Simulation summary

1. Mo2NbCN2 (P3m1): DFT-PBE calculated band gap 0.00 eV
2. thortveitite-type Mg2P2O7, +1.6% (001) biaxial strain: MACE-MPA-0 (machine-learned potential) average volume per atom 11.2 Å^3/atom; vs expt.: unstrained Mg2P2O7 (C2/m): volume 10.69 Å³/atom (diffraction)
3. ordered LiNb0.5Ta0.5O3 (R3): DFT-PBE average volume per atom 11.5 Å^3/atom
4. MoTi (Cmmm): DFT-PBEsol wavenumber of the lowest-lying optical phonon at the Brillouin zone centre (negative if imaginary) 175.2 cm-1
5. BiSbSeTe2, freestanding sheet, under an in-plane biaxial strain of +1.5%: WC (remark: without LO-TO splitting) ω_max(Γ) 176 cm-1
6. GeSi2 (Cm), uniaxially strained by -2% along [100]: Tersoff (force field) average volume per atom 20.6 Å^3/atom
7. W3TaSi3Ge (Pmm2): DFT-PBE DOS within ~0.2 eV of EF 0.553 states/eV per atom
8. AlInS3 (P6_3/mmc): AM05 hole effective mass mh* harmonically averaged over directions 0.782 m_e
9. BiFeRu2 (Fm-3m): DFT-PBE density 12.07 g/cc
10. ordered W0.5Mo0.5SSe, freestanding sheet, uniaxially strained by +1.6% along a shortest lattice vector: DFT-r2SCAN total energy per atom referenced to zero strain 2.773 meV per atom, in-plane uniaxial stress (+ tensile, − compressive) 1.915 N/m
11. ordered Ta0.5Nb0.5ZrSi2 (Pmmm): DFT-r2SCAN DOS within ~0.2 eV of EF 0.432 states/eV per atom
12. orthorhombic NiGe (Pnma), at p = 3 GPa: LDA (VWN) calculated band gap 0.00 eV
13. ordered Sn0.25Ge0.25Si0.5O2 (P1), uniaxially strained by +0.75% along [001]: DFT-PBEsol me* 1.02 m_e
14. AlGaO3 (R32), 75% unlike-species pairs, R32 ordering: MACE-MPA-0 (machine-learned potential) ΔE relative to the R3c configuration 3.314 meV per atom
15. NaRbHI (P4mm): DFT-PBE wavenumber of the lowest-lying optical phonon at the Brillouin zone centre (negative if imaginary) 34.20 cm-1, average electronic part of the relative permittivity 2.779, directionally averaged long-wavelength refractive index 1.667, ne − no -0.051
16. Fe3BP (Cmcm): DFT-PBE enthalpy of formation -0.27 eV/atom
17. L12 Co3Nb (Pm-3m): MACE-MPA-0 (machine-learned potential) average volume per atom 12.2 Å^3/atom
18. SnHfCl8 (P2): PET-OMat-S+D3(BJ) (machine-learned potential) GH 6.09 GPa, E_Hill 15.44 GPa, νH 0.268
19. SrKCO3F (P-6m2), uniaxially strained by -0.75% along [0001]: DFT-r2SCAN me* 0.61 m_e
20. Nb2SrBa3O9 (P6_3/mmc), uniaxially strained by -0.75% along [1-100]: DFT-PBEsol lattice parameter along the a axis 5.957 Å, unit-cell edge length c 15.91 Å, density 5.607 g/cc, average nearest-neighbour interatomic distance 2.149 Å, minimum first-shell distance around O 1.873 Å, longest center-to-vertex distance in the O coordination polyhedron 2.153 Å; vs expt.: unstrained Nb2SrBa3O9 (P63/mmc): a = 6.064, c = 15.38 Å (diffraction)
21. γ-Ge3N4 (Fd-3m): r²SCAN0 calculated band gap 4.44 eV
22. Cr3ZnNiO8 (Cmc2_1): PBE+U largest atomic spin magnetic moment 2.280 μ_B
23. VTiO3 (R3c), at p = 5 GPa: DFT-r2SCAN largest atomic spin magnetic moment 2.099 μ_B
24. GeSiO3 (R-3): GW (G0W0@PBE) calculated band gap 4.33 eV
25. ordered ZnSe0.5Te0.5 (R3m): PET-OMat-S+D3(BJ) (machine-learned potential) enthalpy of formation -0.50 eV/atom
26. Al2SeS, sheet: HSE06@PBE calculated band gap 2.82 eV
27. Sc2Nb2AuCu (Cm), -1.5% biaxial strain in the (001) plane: DFT-PBEsol average volume per atom 17.5 Å^3/atom
28. HfAl (P-6m2): DFT-r2SCAN average volume per atom 19.4 Å^3/atom
29. 2H-WSe2, +2% (0001) biaxial strain: PBE+D3(BJ) total energy per atom referenced to zero strain 10.90 meV per atom, avg. in-plane stress (+ = tension) 4.322 GPa
30. Ca4BiI5 (I4/mmm): PET-OMAD-S+D3(BJ) (machine-learned potential) wavenumber of the lowest-lying optical phonon at the Brillouin zone centre (negative if imaginary) 23.25 cm-1
31. PtKCsF6 (F-43m): DFT-PBEsol lattice parameter along the a axis 8.705 Å, density 4.844 g/cc, average nearest-neighbour interatomic distance 2.204 Å, minimum first-shell distance around F 1.952 Å, longest center-to-vertex distance in the F coordination polyhedron 1.952 Å
32. ordered Sn1.5Ge0.5SiN4 (Pm): DFT-PBE minimum first-shell distance around Sn 1.997 Å, longest center-to-vertex distance in the Sn coordination polyhedron 2.094 Å